First-principles data

Within PBE, In substituting for Ti (site 2 of 2) in Pb3ZrTi2O9 [P4mm] (1 in 4) is found to have an a of 3.931 angstrom, a c of 14.36 angstrom, an average distance from the dopant atom to the nearest neighboring atom of 2.084 angstrom and a relative change in mean atomic volume of 2.985 %. Within r²SCAN, the S_{Se} defect in tetragonal thorium oxyselenide [P4/nmm] (1 out of 8) is found to have an a of 4.030 angstrom, a c of 7.043 angstrom, a mean distance between the dopant and its 13 nearest neighbours of 3.241 angstrom and a relative change in mean atomic volume of -0.817 %. Within PBE, Ge substituting for Al (site 5 of 6) in Al2AsSb [Cm] (4.17% Ge) is found to have an a of 22.10 angstrom, a cell length b of 4.223 angstrom, a c of 7.319 angstrom, a mean distance between the dopant and its 4 nearest neighbours of 2.667 angstrom and a relative change in mean atomic volume of 0.377 %. Experiment gives CoP (Pnma) a = 5.08, b = 3.28, c = 5.59 Å (powder X-ray diffraction, on the paper's own axes). orthorhombic cobalt monophosphide was studied in PBEsol, where its a equals 5.003 angstrom, its cell length b equals 3.232 angstrom and its c equals 5.472 angstrom. Within PBEsol, the P_{Se} defect in rock salt lead selenide [Fm3̄m] (1 out of 16) is found to have an a of 6.072 angstrom, a mean distance between the dopant and its 6 nearest neighbours of 2.922 angstrom and a relative change in mean atomic volume of -1.285 %. As measured, Li2TiO3 (C2/c) has a density of 3.46 g/cm³. Within PBEsol, orthorhombic lithium metatitanate [Immm] is found to have an a of 2.907 angstrom, a cell length b of 3.944 angstrom, a c of 8.888 angstrom, a theoretical density of 3.577 g/cm3, a mean NN distance of 1.971 angstrom and a shortest interatomic distance d_min of 1.964 angstrom. Within PBE, the N_{O} defect (next to 2 Ru and 1 Ti) in orthorhombic RuTiO₄ [Cmmm] (12.5% N doping) is found to have an a of 6.557 angstrom, a cell length b of 6.830 angstrom, a c of 2.986 angstrom, a mean distance between the dopant and its 3 nearest neighbours of 1.949 angstrom and a relative change in mean atomic volume of 3.310 %. SnSi4C5 [I-4m2] was studied in r²SCAN, where its a equals 3.169 angstrom, its c equals 22.58 angstrom, its theoretical density equals 4.263 g/cm3, its mean NN distance equals 1.923 angstrom and its average distance d_avg from Si to the 4 nearest atoms equals 1.906 angstrom. Within PBE, monoclinic NiCoSi₂ [P2₁] is found to have an a of 4.459 angstrom, a cell length b of 4.465 angstrom, a c of 4.469 angstrom, a theoretical density of 6.487 g/cm3, a mean NN distance of 2.338 angstrom and a conventional-cell β of 90.29 degrees. Within PBEsol, the B_{N} defect (next to 3 Mo and 3 W) in trigonal Mo₃WN₄ [P3̄m1] (1 out of 16) is found to have an a of 2.842 angstrom, a c of 11.36 angstrom, a mean distance between the dopant and its 6 nearest neighbours of 2.184 angstrom and a relative change in mean atomic volume of 0.662 %. Within r²SCAN, Bi substituting for Si (site 4 of 4) in Ti3PdSi4 [Pm] (25% Bi) is found to have an a of 5.284 angstrom, a cell length b of 3.687 angstrom, a c of 7.046 angstrom, a mean distance between the dopant and its 9 nearest neighbours of 2.936 angstrom and a relative change in mean atomic volume of 14.09 %. Within PBEsol, Zr substituting for Ta in Ta2O5 [Pbam] (1 in 8) is found to have an a of 5.891 angstrom, a cell length b of 12.02 angstrom, a c of 3.658 angstrom, a mean distance between the dopant and its 5 nearest neighbours of 2.027 angstrom and a relative change in mean atomic volume of 6.234 %. As measured, Mn3Si (Fm-3m) has a = 5.715 Å (diffraction). Heusler-type trimanganese silicide was studied in PBE (remark: doubtful), where its a equals 5.642 angstrom. Experimentally, Li3Al2 (R-3m) has a = 4.508, c = 14.259 Å. Within PBEsol, Li3Al2 [R-3m] is found to have an a of 4.430 angstrom and a c of 14.01 angstrom. orthorhombic BiAgO₂ [Pmc2₁] was studied in PBE, where its a equals 4.617 angstrom, its cell length b equals 5.965 angstrom, its c equals 4.884 angstrom, its theoretical density equals 8.614 g/cm3, its mean NN distance equals 2.275 angstrom and its shortest interatomic distance d_min equals 2.168 angstrom. As measured, Cu2O (Pn-3m) has a = 4.27 Å. cuprite (cuprous oxide) was studied in PBEsol, where its a equals 4.220 angstrom.